Simulation summary

* tetragonal Ca2ZnNAs [#123], Sb replacing As (SbAs), 1/6 substitution: PET-OMat-S (machine-learned potential) energy of substitution 0.38 eV
* tetragonal LaAgOSe(100) surface [#129], 10.2 Å thin film: DFT-PBEsol ionization potential (IP) 3.74 eV
* monoclinic Sn3Ge7Si2 [#8]: optB88-vdW mean density of states in a window of roughly ±0.4 eV centred on EF 0.052 states/eV per atom
* trigonal TaMoN2(11-20) surface [#164], 8.6 Å thin film: WC (remark: doubtful: it includes the strain energy of another functional's geometry) surface energy 2.69 J m⁻²
* monoclinic K4AgAuP2 [#12], neutral K vacancy (VK), supercell of 32 atoms: DFT-HSE06 calculated widest gap in the density of states around EF 1.392 eV, calculated E_gap (HOMO-LUMO) 0.000 eV, net spin magnetisation per cell 1 μB, maximum atom-resolved spin moment 0.142 μB
* tetragonal TaW4Mo5 [#123]: DFT (LDA) (remark: doubtful: it includes the strain energy of another functional's geometry) enthalpy of formation -0.05 eV atom⁻¹
* MgMnGe, (100) thin film, t ≈ 8 Å, outermost Mg atoms replaced with Ga: DFT-PBEsol average nearest-neighbour interatomic distance 2.528 angstrom, thickness t measured between outermost atomic centres 6.108 angstrom, distance from a substituent to the closest unsubstituted atom of the slab 2.702 angstrom
* BiAlTe3 [P21/m], (010) surface, 8.3 Å film: MS0 conduction band minimum below the vacuum level 4.17 eV
* hexagonal KZnSb [#187]: DFT-PBEsol cell volume per atom 30.8 A^3/atom; vs experiment: KZnSb (P63/mmc): volume = 31.24 Å³/atom (diffraction)
* tetragonal RhNi4Al5 [#123]: DFT-PBEsol bulk modulus B0 180 GPa
* tetragonal HfSb2 [#129], neutral Hf vacancy (VHf), supercell of 24 atoms: TASK mean density of states in a window of roughly ±0.4 eV centred on EF 0.387 states/eV per atom
* tetragonal Mg3Si2 [#127]: DFT-PBEsol calculated band gap 0.00 eV
* CoAg3Zn4 [P4/mmm], (110) surface, 6.0 Å film: DFT-HSE06 spin polarization near the Fermi level -6.71 %, maximum atom-resolved spin moment 1.896 μB
* tetragonal Li4NpO5 [#87], neutral Li self-interstitial (Li_i), supercell of 30 atoms: DFT-r2SCAN net spin magnetisation per cell 4 μB, maximum atom-resolved spin moment 1.734 μB
* tetragonal ordered Mg0.75Zn0.25O [#129], F replacing O (FO) (site 1 of 4), 6.25% F substitution: DFT-HSE06 (remark: doubtful: the k-mesh, or the interpolation on it, may be too coarse) calculated widest gap in the density of states around EF 3.114 eV
* tetragonal InAl2BN4 [#111], Sc replacing In (ScIn), 1/8 substitution: DFT-HSE06 (remark: doubtful: it includes the strain energy of another functional's geometry) energy of substitution -3.23 eV
* monoclinic Cs2CdAsH(010) surface [#11], 4.5 Å thin film: DFT-HSE06 ionization potential (IP) 3.11 eV
* trigonal TaNb2VN4(11-20) surface [#156], 7.2 Å thin film: DFT-r2SCAN (remark: doubtful) work function φ 4.14 eV
* monoclinic GeAs2Te4 [#8]: r2SCAN+rVV10 lattice parameter along the a axis 7.081 angstrom, lattice constant b 4.076 angstrom, cell parameter along the c axis 13.77 angstrom, mass per unit volume 6.212 g/cm^3, average nearest-neighbour interatomic distance 2.836 angstrom, mean bond length at the Ge site for 3-fold coordination 2.778 angstrom; vs experiment: GeAs2Te4 (trigonal, R-3m): density = 6.26 g/cm³ (X-ray density)
* NbRhPt3, (001) film, about 8 Å thick ({110} on the underlying tetragonal axes), with Ta for the outermost Nb: DFT-r2SCAN mean density of states in a window of roughly ±0.2 eV centred on EF 0.749 states/eV per atom
* zinc-blende BP [#216]: MGGAC median optical transition energy E_med 6.952 eV
* tetragonal InGa2AlSb4 [#121], neutral In antisite on the Al site (InAl), supercell of 32 atoms: SCAN+rVV10 calculated E_gap (HOMO-LUMO) 0.165 eV
* hexagonal HfPdAs(10-10) surface [#189], 17.2 Å thin film: DFT-HSE06 work function φ 3.91 eV
* tetragonal SrScPt2Zn(100) surface [#119], 6.3 Å thin film: DFT-r2SCAN surface energy 1.13 J m⁻²
* rhombohedral Cs2TlTiCl6 [#148], neutral Cl vacancy (VCl), 30 atoms per supercell, pure elements as reference: DFT-r2SCAN (remark: doubtful) defect formation energy 3.13 eV
* monoclinic V8AlGe2(100) surface [#12], 10.8 Å thin film: HISS mean density of states in a window of roughly ±0.2 eV centred on EF 0.330 states/eV per atom
* tetragonal ZrNb11Mo20 [#139]: r2SCAN+D3(BJ)-ATM mean density of states in a window of roughly ±0.4 eV centred on EF 0.567 states/eV per atom
* monoclinic Hf3TiW4As8 [#8]: DFT-r2SCAN calculated band gap 0.00 eV
* trigonal Mg3AgZn8 [#156], neutral Zn vacancy (VZn) (site 2 of 4), supercell of 36 atoms: BEEF-vdW mean density of states in a window of roughly ±0.4 eV centred on EF 0.270 states/eV per atom
* orthorhombic La2HfZrPt2 [#72]: r2SCAN+SOC (remark: doubtful: it includes the strain energy of another functional's geometry) enthalpy of formation -0.93 eV atom⁻¹
* Cs2HfCl4Br2 [C2/m], (100) surface, 6.4 Å film: HISS+SOC ionization potential (IP) 7.22 eV
* rhombohedral RhPd4(10-11) surface [#166], 7.1 Å thin film: GAM (remark: doubtful: the average over energy may be far from the value at the Fermi level itself, and can even change the other way) mean density of states in a window of roughly ±0.2 eV centred on EF 2.042 states/eV per atom